Calculated properties

We ran DFT (PBEsol) on ReWCr10 [P-1] (+2% biaxial strain in the (001) plane) and found that its density of states within about 0.4 eV of the Fermi level is 0.911 states/eV per atom, its energy relative to the unstrained cell is 14.77 meV/atom and its mean in-plane stress, positive in tension is 9.493 GPa.

When Mo₄Rh₈Co₃Ni [Cm] is calculated with r²SCAN+rVV10, the density of states within about 0.4 eV of the Fermi level is 0.702 states/eV per atom, the spin polarisation near the Fermi level is -1.10 % and the largest spin moment on one atom is 1.673 μB.

When Mg₄HgSe₅ [I4/mmm] is calculated with DFT (PBEsol), the energy of formation is -1.0 eV per atom.

We ran optPBE-vdW on FeCoPt5 [R3m] (+1.5% uniaxial strain along [0001]) and found that its net moment is 0.9 μB per atom.

We ran DFT (PBEsol) on B2 CoFe (under biaxial strain of +1.5% in the (110) plane) and found that its volume is 11 Å³ per atom. Measurements on unstrained CoFe (Pm-3m) find a volume of 11.66 Å³/atom (diffraction).

We ran r²SCAN+D3(BJ) on GaSCl [R3m] and found that its theoretical band gap is 3.2 eV.

We ran r²SCAN-L on TiMo₅Ge₂ [P-4m2] (remark: doubtful: it includes the strain energy of another functional's geometry) and found that its energy of formation is -0.2 eV per atom.

We ran r2SCAN meta-GGA on tristrontium tungstate [Fm-3m] (P = 3 GPa) (remark: doubtful) and found that its hole mass (harmonic mean over directions) is 1.732 m_e.

When SrCaMn₈As₄ [P2/m] is calculated with r²SCAN+rVV10 (remark: doubtful: it includes the strain energy of another functional's geometry), the energy of formation is -0.4 eV per atom.

We ran DFT (PBEsol) on PuPt₂Si₂ [P4/nmm] (under biaxial strain of +0.5% in the (001) plane) (remark: not the ground state) and found that its theoretical band gap is 0.0 eV.

We ran GFN1-xTB (tight binding) on Ga3AlPAs3 [P3m1] and found that its elastic constant C44 is 25.67 GPa, its Poisson's ratio (Hill average) is 0.275, its Vickers hardness (empirical estimate) is 4.804 GPa, its longitudinal speed of sound in a polycrystal is 4.808 km/s, its transverse speed of sound in a polycrystal is 2.677 km/s and its elastic Debye temperature is 312.1 K.

We ran MACE-MPA-0 (machine-learned potential) on CsAuHgTe₂ [Cmme] and found that its energy of formation is -0.5 eV per atom.

When Ti₄Ga₂Sn₅Ge [Cm] is calculated with PET-OMat-S (machine-learned potential), the volume is 20 Å³ per atom.

When Cu₂CdGeS₃Se [Cm] is calculated with SCAN (remark: doubtful: it includes the strain energy of another functional's geometry), the energy of formation is -0.5 eV per atom.

We ran HSE12 on Ag₈Ni [I4/mmm] and found that its theoretical band gap is 0.0 eV.

We ran r2SCAN meta-GGA on Zr₂InN [R3m] and found that its energy of formation is -1.2 eV per atom.

We ran DFT-LDA on WNi₇ [Fm-3m] and found that its density of states within about 0.2 eV of the Fermi level is 1.100 states/eV per atom and its largest spin moment on one atom is 0.000 μB.

When VMoSi₃C₅ [P3m1] is calculated with r2SCAN meta-GGA, the density of states within about 0.2 eV of the Fermi level is 0.273 states/eV per atom.

When R-phase NiTi [P-3] (shear strain of +2.25% between the [0001] and [1-100] directions) is calculated with r2SCAN meta-GGA, the theoretical band gap is 0.0 eV. In experiments on unstrained NiTi (austenite, Pm-3m), the band gap is 0 eV (metallic, no gap).

We ran PET-OMat-S (machine-learned potential) on MnIrPt₆ [I4/mmm] and found that its volume is 15 Å³ per atom.

We ran HSE06 hybrid DFT on Pt₂BiSbAs₂ [P2₁] (remark: doubtful: it includes the strain energy of another functional's geometry) and found that its energy of formation is -0.5 eV per atom.

We ran MACE-MPA-0 (machine-learned potential) on MgIn2O4 [Cmce] and found that its volume is 13 Å³ per atom.

When KYNb2O6 [I-42m] is calculated with r2SCAN meta-GGA, the energy of formation is -2.9 eV per atom.

When Mg₂GeSe₄ [Fd-3m] (under biaxial strain of +1.5% in the (001) plane) is calculated with HSE06 hybrid DFT, the theoretical band gap is 0.2 eV. In the lab, unstrained Mg2GeSe4 (orthorhombic, Pnma) shows a band gap of 2.02 eV (single crystal).